Hf<sub>3</sub>Ti<sub>5</sub>N<sub>8</sub> [No. 47], ε_[100] = -0.8%, uniaxial by GGA-PBE -> volume 10.5 A^3/atom
β-Ge<sub>3</sub>N<sub>4</sub> [No. 176], +2.4% strain along the [0001] axis, no transverse cell relaxation by GGA-PBE -> hole effective mass m<sub>h</sub>* harmonically averaged over directions 1.504 mₑ, strain energy per atom 8.154 meV atom⁻¹, σ (uniaxial, tension positive) 8.573 GPa
TaNbP<sub>2</sub> [No. 7], -1.5% (001) biaxial strain by DFT-LDA -> calculated band-gap energy 0.00 eV
CdZnSe<sub>2</sub> [No. 164] by LDA (VWN) -> hole effective mass m<sub>h</sub>* harmonically averaged over directions 0.784 mₑ
TbCdAs [No. 187] by GGA-PBEsol -> formation energy per atom -0.56 eV per atom
W2Mo2Se3Te5 [Pm] by optB88-vdW -> D(E) averaged from about 0.4 eV below to about 0.4 eV above E<sub>F</sub> 0.336 states/eV per atom
cubic ScN by DFT-LDA -> polycrystalline Poisson's ratio ν (Hill average) 0.191, isotropic aggregate V<sub>P</sub> 10.14 km/s, polycrystalline shear wave velocity 6.270 km/s, elastic Debye temperature θ<sub>D</sub> 928.9 K [experiment: Debye temperature = 721 K]
SbInS<sub>2</sub>Te [No. 44] by GGA-PBE (remark: doubtful: the gap is so narrow that the bands may be inverted) -> hole effective mass m<sub>h</sub>* harmonically averaged over directions 0.693 mₑ
BaCdBiF [No. 129], ε_[001] = +2%, uniaxial by GGA-PBE -> wavenumber of the lowest-lying optical phonon at the Brillouin zone centre (negative if imaginary) 28.45 1/cm
MnSe [No. 119], -3.6% (110) biaxial strain by GGA-PBE -> magnetic moment per atom 0.00 Bohr magnetons per atom
Y3TiO6 [P-62m], +2% biaxial strain in the (0001) plane, other dimensions held by MACE-MPA-0 (machine-learned potential) -> strain energy per atom 7.553 meV atom⁻¹, mean in-plane stress σ<sub>∥</sub> (positive = tensile) 3.359 GPa
CaPt<sub>5</sub> [No. 191] by GGA-PBE -> D(E) averaged from about 0.2 eV below to about 0.2 eV above E<sub>F</sub> 0.573 states/eV per atom
Rb<sub>2</sub>PtI<sub>6</sub> [No. 225], -3% (001) biaxial strain by HSE -> calculated lowest direct band-gap energy E<sub>dir</sub> 0.937 eV [experiment: unstrained Rb2PtI6 (Fm-3m): band gap = 1.33 eV (powder)]
TaNbVN<sub>3</sub> [No. 156], at 4 GPa by SevenNet-l3i5 (machine-learned potential) -> volume 10.0 A^3/atom
SrAg2O2 [I41/amd] by GGA-PBEsol -> wavenumber of the lowest-lying optical phonon at the Brillouin zone centre (negative if imaginary) 16.90 1/cm, relative permittivity ε<sub>r</sub> (electronic contribution, averaged over directions) 6.324, isotropically averaged refractive index n(λ → ∞) 2.515
R8 Si, -1% (0001) biaxial strain by GGA-PBEsol -> volume 17.8 A^3/atom [experiment: unstrained Si (Fd-3m): volume = 20.02 Å³/atom (diffraction)]